First-principles data

We ran RPBE on TiSi in Cmmm (biaxially strained by +1.5% in the (010) plane) (remark: without LO-TO splitting) and found that its maximum zone-center phonon frequency (no LO-TO splitting) is 331 1/cm.
We ran DFT (PBEsol) on CoFe in Pm-3m (remark: without LO-TO splitting) and found that its maximum zone-center phonon frequency (no LO-TO splitting) is 249 1/cm.
When InAlPAs in Pmm2 is calculated with DFT (PBEsol) (remark: without LO-TO splitting), the maximum zone-center phonon frequency (no LO-TO splitting) is 399 1/cm.
When GeBi2Te4 in R-3m ((0001) plane strained biaxially by -3%, remaining dimensions unchanged) is calculated with GFN1-xTB (tight binding) (remark: without LO-TO splitting), the maximum zone-center phonon frequency (no LO-TO splitting) is 189 1/cm. When unstrained GeBi2Te4 (R-3m) is measured, the highest zone-centre phonon is 159.8 cm⁻¹ (single crystal, 4 K, Raman scattering).
When RbBr in P63/mmc is calculated with DFT (PBEsol) (remark: without LO-TO splitting), the maximum zone-center phonon frequency (no LO-TO splitting) is 94 1/cm. As measured, RbBr (Fm-3m) has a highest zone-centre phonon of 88 cm⁻¹ (film, far-infrared transmission).
We ran MACE-MPA-0 (machine-learned potential) on LaPd3 in Pm-3m (at the lattice parameters of ScPd3) (remark: without LO-TO splitting) and found that its maximum zone-center phonon frequency (no LO-TO splitting) is 198 1/cm.
We ran SevenNet-l3i5 (machine-learned potential) on HfSe2O6 in P2_1/c (remark: without LO-TO splitting) and found that its maximum zone-center phonon frequency (no LO-TO splitting) is 901 1/cm.
We ran PET-OMat-S (machine-learned potential) on Ru3Nb3CN5 in P4mm (remark: without LO-TO splitting) and found that its maximum zone-center phonon frequency (no LO-TO splitting) is 667 1/cm.
When CuIn2Sn2 in C2/c is calculated with MACE-MPA-0 (machine-learned potential) (remark: without LO-TO splitting), the maximum zone-center phonon frequency (no LO-TO splitting) is 145 1/cm.
We ran PET-OMat-S (machine-learned potential) on CsRbTeI6 in F-43m (remark: without LO-TO splitting) and found that its maximum zone-center phonon frequency (no LO-TO splitting) is 153 1/cm.
We ran MACE-MPA-0 (machine-learned potential) on ZnSiSb2 in P4/mmm (remark: doubtful: it relaxed to a cell whose proportions differ from the given one's by over 8%; without LO-TO splitting) and found that its maximum zone-center phonon frequency (no LO-TO splitting) is 119 1/cm.
When hexagonal diamond Si in P6_3/mmc (biaxially strained by +3% in the (0001) plane) is calculated with DFT (PBEsol) (remark: without LO-TO splitting), the maximum zone-center phonon frequency (no LO-TO splitting) is 490 1/cm. In the lab, unstrained Si (4-layer polytype, P63/mmc) shows a highest zone-centre phonon of 516 cm⁻¹ (powder, Raman at room temperature).
We ran PBE+D3(BJ) on MgF2 in P-3m1 (remark: without LO-TO splitting) and found that its maximum zone-center phonon frequency (no LO-TO splitting) is 400 1/cm. Experiment gives MgF2 (P42/mnm) a highest zone-centre phonon of 515 cm⁻¹ (polarized Raman scattering at room temperature).
We ran PET-OMat-S (machine-learned potential) on GaAl2P3 in Imm2 (at the lattice parameters of GaAl2As3) (remark: without LO-TO splitting) and found that its maximum zone-center phonon frequency (no LO-TO splitting) is 369 1/cm.
When an ultrathin sheet of HfTiSe4 is calculated with PET-OMat-S (machine-learned potential) (remark: without LO-TO splitting), the maximum zone-center phonon frequency (no LO-TO splitting) is 264 1/cm.
We ran MACE-MPA-0 (machine-learned potential) on Y2Sc2AlInP6 in P2/m (remark: without LO-TO splitting) and found that its maximum zone-center phonon frequency (no LO-TO splitting) is 328 1/cm.
We ran PET-OMat-S (machine-learned potential) on Co3NiTi4 in Im-3m (remark: without LO-TO splitting) and found that its maximum zone-center phonon frequency (no LO-TO splitting) is 277 1/cm.
We ran PET-OMat-S (machine-learned potential) on Bi4GaAlSb6 in Pm (remark: without LO-TO splitting) and found that its maximum zone-center phonon frequency (no LO-TO splitting) is 252 1/cm.
When Si3Sn in P-4m2 ((001) plane strained biaxially by +1.6%, remaining dimensions unchanged) is calculated with MACE-MPA-0 (machine-learned potential) (remark: without LO-TO splitting), the maximum zone-center phonon frequency (no LO-TO splitting) is 385 1/cm.
When Bi3Sb in R3m (biaxially strained by +0.5% in the (0001) plane) is calculated with PBEsol+D3(BJ) (remark: without LO-TO splitting), the maximum zone-center phonon frequency (no LO-TO splitting) is 131 1/cm.
When ScYN2 in P4/mmm is calculated with DFT (PBE) (remark: without LO-TO splitting), the maximum zone-center phonon frequency (no LO-TO splitting) is 512 1/cm.
We ran MACE-MPA-0 (machine-learned potential) on PdNiSi2 in Pmn2_1 (remark: without LO-TO splitting) and found that its maximum zone-center phonon frequency (no LO-TO splitting) is 380 1/cm.
We ran MACE-MPA-0 (machine-learned potential) on C15 YIr2 ((001) plane strained biaxially by -1.5%, remaining dimensions unchanged) (remark: without LO-TO splitting) and found that its maximum zone-center phonon frequency (no LO-TO splitting) is 238 1/cm.
We ran PET-OMat-S (machine-learned potential) on a sheet of SnBi2Te4 (remark: without LO-TO splitting) and found that its maximum zone-center phonon frequency (no LO-TO splitting) is 138 1/cm.